Calculated properties

* Lu$_{3}$Ta$_{13}$Rh$_{4}$ [P4/mmm, no. 123], no spin: DFT-r2SCAN E$_{f}$ -0.36 eV atom⁻¹
* CsAuF$_{6}$ [F$\bar{4}$3m, no. 216]: DFT-r2SCAN E$_{f}$ -1.68 eV atom⁻¹
* Na$_{2}$ZrS$_{3}$ [C2/m, no. 12]: DFT-r2SCAN E$_{f}$ -1.72 eV atom⁻¹
* TiAu$_{5}$Cd [Cm, no. 8]: DFT-r2SCAN E$_{f}$ -0.26 eV atom⁻¹
* LiSrAsS$_{4}$ [I$\bar{4}$, no. 82]: r2SCAN+rVV10 E$_{f}$ -1.14 eV atom⁻¹
* pyrochlore Lu$_{2}$Ti$_{2}$O$_{7}$ [Fd$\bar{3}$m, no. 227]: DFT-r2SCAN E$_{f}$ -3.60 eV atom⁻¹
* LaBiO$_{2}$Te [I4mm, no. 107]: r2SCAN+D4 E$_{f}$ -2.15 eV atom⁻¹
* K$_{2}$Ag$_{3}$Ca$_{3}$Br$_{11}$ [Cm, no. 8]: r2SCAN+rVV10 E$_{f}$ -1.64 eV atom⁻¹
* LiZr$_{4}$Se$_{5}$ [R3m, no. 160]: DFT-r2SCAN E$_{f}$ -1.54 eV atom⁻¹
* LaRe$_{4}$Al$_{8}$ [I4/mmm, no. 139]: DFT-PBE E$_{f}$ -0.33 eV atom⁻¹
* SnMo6Se8 [R-3]: DFT-r2SCAN E$_{f}$ -0.57 eV atom⁻¹
* Al4CO4 [Cmc21]: DFT-r2SCAN E$_{f}$ -2.47 eV atom⁻¹; vs lab value: formation enthalpy = -2303 kJ/mol (powder, 298.15 K, vapour pressure measurements)